First-principles data

According to HSE06 hybrid DFT, the (100) facet of WMo₂Al₈ [C2/m] (4.5 Å film) (remark: doubtful: it includes the strain energy of another functional's geometry) has a surface energy of 2.3 J/m2. According to r2SCAN meta-GGA, Al₅Ga₃Ge₄O₂₀ [P1] has an energy of formation of -2.5 eV/atom. At the HSE06 hybrid DFT level, beta-indium monoselenide [P6₃/mmc] shows a calculated widest gap near the Fermi level of 1.251 eV and a calculated gap between filled and empty levels of 1.251 eV. As measured, it has a band gap of 1.34 eV (as the energy of the lowest free exciton, at 17 K, by optical absorption, on a single crystal). According to DFT-LDA, Mg₂In₃ [R-3m] has a density of states within about 0.4 eV of the Fermi level of 0.373 states/eV per atom. According to r2SCAN meta-GGA, substitutional C on the N site (site 1 of 4) in InAl₂N₂As [Cm] (1 in 12) has a density of states within about 0.4 eV of the Fermi level of 0.060 states/eV per atom. At the r²SCANh level, ZrSnPtS₆ [Cm] shows a calculated band gap of 1.9 eV. According to HSE06 hybrid DFT, Na₅H₄F [C2/m] has a lattice constant a of 11.18 Å, a lattice constant b of 3.370 Å, a lattice constant c of 8.257 Å, a density of 1.694 g/cm³, a mean distance to the nearest neighbour of 2.365 Å and a β of the conventional cell of 119.6 °. According to DFT (PBEsol), the (10-10) facet of Sr₂AsCl [R-3m] (7.7 Å film) has a work function of 3.1 eV. At the optB88-vdW level, substitutional Sr on the Hf site in Co₂HfSi₂ [I4/mmm] (1 in 5) shows a density of states within about 0.4 eV of the Fermi level of 0.575 states/eV per atom. At the r2SCAN meta-GGA level, the (110) facet of La₅Au [P4/mmm] (10.5 Å film) shows a work function of 2.8 eV. At the r²SCAN+D3(BJ) level, substitutional Zn on the In site in InSiTe₃ [P-31m] (1 in 6) shows a lattice constant a of 7.032 Å, a lattice constant c of 7.193 Å, a mean distance from the doped site to its 6 nearest neighbours of 2.917 Å and a change in volume per atom of -1.791 %. At the HISS+SOC level, the (11-20) facet of Cs₃GaF₆ [R-3] (6.7 Å film) shows a calculated band gap of 7.6 eV.